| Compound | Symmetry | Theory | Result | expt. |
|---|---|---|---|---|
| AgTcO$_4$ | I4$_1$/amd | r²SCAN+rVV10 | magnetic moment per atom 0.00 μB/atom | - |
| β-BaZn$_2$As$_2$ | I4/mmm | r²SCAN | atomic volume 23.0 Å3/atom | BaZn2As2 (Pnma): volume 23.19 Å³/atom (diffraction) |
| LiSr2MnH6 | P-3m1 | r²SCAN+rVV10 | magnetic moment per atom 0.00 μB/atom | - |
| NaCdIn$_2$ | R$\bar{3}$m | r²SCAN+rVV10 | photon-energy span of the hyperbolic band 0.00 eV; C* (CIE L*C*h) 0.00; CIELAB lightness 94; a* (redness/greenness) 0.00; colour coordinate b* 0.00; smallest eigenvalue of the plasma frequency tensor 6.62 eV | - |